Calculated properties

With HSE06 hybrid DFT, we obtain for BaSrSe4Te2 [P2_1] (SL with (m, n) = (2, 2)) an atomic volume of 28.9 Å³/atom. With DFT (PBEsol), we obtain for YAgSi [P6_3/mmc] an atomic volume of 20.0 Å³/atom. In the lab, RbLaS2 (R-3m) shows a volume of 30.54 Å³/atom (293 K, diffraction). Calculations on RbLaS2 [R-3m] with r2SCAN meta-GGA yield an atomic volume of 30.8 Å³/atom. Calculations on Hf3Zr3FeSe2 [P-62m] (SL with (m, n) = (1, 1)) with MACE-MPA-0 (machine-learned potential) yield an atomic volume of 19.3 Å³/atom. With SevenNet-0 (machine-learned potential), we obtain for CsTmO2 [R-3m] an atomic volume of 18.2 Å³/atom. As measured, ZrO2 (P21/c) has a volume of 11.70 Å³/atom (diffraction). Calculations on rutile-type ZrO2 [P4_2/mnm] with rigid-ion Morse (force field) yield an atomic volume of 12.8 Å³/atom. Calculations on 4H-GeC with DFT-LDA yield an atomic volume of 11.7 Å³/atom. With MACE-MPA-0 (machine-learned potential), we obtain for CoNiIr4Si4 [P-3m1] (SL with (m, n) = (2, 2)) an atomic volume of 13.6 Å³/atom. Calculations on B2SbP [Pmc2_1] with HSE06 hybrid DFT yield an atomic volume of 14.4 Å³/atom. With MACE-MPA-0 (machine-learned potential), we obtain for TaNbAu6Zn4 [P4/mmm] (SL with (m, n) = (1, 1)) an atomic volume of 16.6 Å³/atom. Calculations on MgMnW2O8 [P2] (SL with (m, n) = (1, 1)) with DFT (PBEsol) (remark: not the ground state) yield an atomic volume of 11.0 Å³/atom. Calculations on Hf2Zr2RuRh3 [Cm] (SL with (m, n) = (2, 2)) with PET-OMat-S (machine-learned potential) yield an atomic volume of 17.9 Å³/atom. With DFT-LDA, we obtain for MoWFe2Pt4 [P4/mmm] (SL with (m, n) = (1, 1)) an atomic volume of 13.9 Å³/atom. Calculations on AlGaS2Te [Imm2] (SL with (m, n) = (1, 1)) with HSE06 hybrid DFT (remark: doubtful: two programs disagree under PBEsol) yield an atomic volume of 25.9 Å³/atom. Calculations on Zn2SeS [P-4m2] (4 + 4 superlattice) with DFT (PBEsol) yield an atomic volume of 20.7 Å³/atom. With DFT (PBEsol), we obtain for ScTiRuCo [P4mm] an atomic volume of 14.3 Å³/atom. With HSE06 hybrid DFT, we obtain for Ca6SiGeO2 [P4/mmm] (SL with (m, n) = (2, 2)) an atomic volume of 20.9 Å³/atom. Calculations on CsRbBr2Cl4 [R-3m] (SL with (m, n) = (2, 2)) with HSE06 hybrid DFT yield an atomic volume of 33.8 Å³/atom. Calculations on FeCoZnSi [P4/mmm] (SL with (m, n) = (1, 1)) with PET-OMat-S (machine-learned potential) yield an atomic volume of 11.3 Å³/atom. With EAM (force field), we obtain for Pt4NiCu3 [P4/mmm] an atomic volume of 12.7 Å³/atom. Calculations on TiCu3 [Pmmn] with r2SCAN meta-GGA yield an atomic volume of 12.6 Å³/atom. With r2SCAN meta-GGA, we obtain for Hf2Ge [I4/mcm] an atomic volume of 19.1 Å³/atom. With PET-OMat-S (machine-learned potential), we obtain for HfZrN2O [I4mm] an atomic volume of 17.7 Å³/atom. Calculations on HfZrFe7 [Cm] (1 + 1 superlattice) with PET-OMat-S (machine-learned potential) yield an atomic volume of 13.4 Å³/atom.